DFT results

[LDA] MoWTa (space group Fmm2), +3% biaxial strain in the (001) plane: cell volume per atom = 16.3 A^3/atom
[PBE] AlB2As2P (space group P3m1): DOS within ~0.4 eV of EF = 0.116 states/eV per atom
[PBE] GeSe, sheet, +1.5% biaxial strain in its plane: mean nearest-neighbour distance = 2.536 angstrom, thickness between the outermost atoms = 2.561 angstrom, shortest Se nearest-neighbour distance = 2.536 angstrom, longest Se–neighbour distance in the first coordination sphere = 2.674 angstrom
[optB88-vdW] SnNiHf half-Heusler, -3% uniaxial strain along [111]: cell volume per atom = 19.0 A^3/atom; vs experimental value: unstrained SnNiHf (F-43m): volume 18.76 Å³/atom (diffraction)
[PBE] galena (PbS) (space group Fm-3m), -1.5% uniaxial strain along [001]: theoretical bandgap energy = 0.25 eV; vs experimental value: unstrained PbS (Fm-3m): band gap 0.41 eV (direct)
[PET-OMat-S (machine-learned potential)] ZnMn2S3 (space group C2/m), Immm order (remark: not the ground state): cell volume per atom = 17.2 A^3/atom
[PBE] TiSi2 (space group Fm-3m): calculated density = 3.285 g/cm^3, mean nearest-neighbour distance = 2.575 angstrom, unit-cell parameter a = 5.947 angstrom, average Ti-site bond length (8 nearest neighbors) = 2.575 angstrom; vs experimental value: TiSi2 (orthorhombic, Fddd): density 4.13 g/cm³ (X-ray density)
[rev-vdW-DF2] ZnGe2SnO5 (space group P3m1): cell volume per atom = 14.9 A^3/atom
[r2SCAN] CsCl-type TlMg: enthalpy of formation = -0.03 eV atom⁻¹; vs experimental value: formation enthalpy -12 kcal/mol (298 K)
[PBEsol] HgCd2S2Se (space group Imm2): enthalpy of formation = -0.46 eV atom⁻¹
[SevenNet-0 (machine-learned potential)] ordered Ga0.5Al0.5N (space group R3m), +4.5% shear strain between [11-20] and [1-100]: lowest ω_opt(Γ) (< 0 if imaginary) = 176.0 1/cm
[LDA] ordered Sn0.25Ge0.75S (space group C2/m), -3% biaxial strain in the (001) plane: cell volume per atom = 19.2 A^3/atom